First-principles data

Calculations on a (11-20) slab of Li2SrSe2 (space group P-3m1, no. 164) (slab thickness = 10.7 Å) with HSE12s yield a calculated lowest direct bandgap of 3.533 eV. With TASK, we obtain for RhTeCl (space group C2/m, no. 12) a calculated lowest direct bandgap of 1.189 eV. When it is measured, the band gap is 0.7 eV (295 K, transmission EELS excitation onset). With DFT-HSE06, we obtain for a (100) slab of In2GaAl2As5 (space group C2, no. 5) (slab thickness = 4.6 Å) (remark: doubtful: the gap is so narrow that the bands may be crossed or inverted) a calculated lowest direct bandgap of 0.789 eV. Calculations on a (010) slab of RbCl2F (space group Cm, no. 8) (slab thickness = 4.6 Å) with DFT-HSE06 yield a calculated lowest direct bandgap of 4.820 eV. Calculations on MoSSe (space group R3m, no. 160) with MS1 yield a calculated lowest direct bandgap of 1.726 eV. Calculations on InGaPAs (space group Pmm2, no. 25) with LAK yield a calculated lowest direct bandgap of 1.249 eV. With DFT-HSE06, we obtain for a (010) slab of Sr2ZnNAs (space group P21/m, no. 11) (slab thickness = 6.0 Å) a calculated lowest direct bandgap of 1.300 eV. Calculations on a (10-10) slab of Ga5AlN3As3 (space group P31m, no. 157) (slab thickness = 10.7 Å) with DFT-PBEsol yield a calculated lowest direct bandgap of 0.368 eV. Calculations on a (100) slab of Mg3Hf2TiN6 (space group C2/m, no. 12) (slab thickness = 13.2 Å) with DFT-PBEsol yield a calculated lowest direct bandgap of 0.927 eV. With rMS-RPBEl, we obtain for a (11-20) slab of zinc monoselenide (space group R3m, no. 160) (slab thickness = 8.0 Å) a calculated lowest direct bandgap of 2.455 eV. In experiments on ZnSe (F-43m), the band gap is 2.7 eV (p-type). With DFT-HSE06, we obtain for a (010) slab of In4PAs3 (space group Pmn21, no. 31) (slab thickness = 17.1 Å) a calculated lowest direct bandgap of 1.145 eV. Calculations on a (001) slab of Cu2ZrS3 (space group C2/m, no. 12) (slab thickness = 12.8 Å) with HISS yield a calculated lowest direct bandgap of 1.816 eV.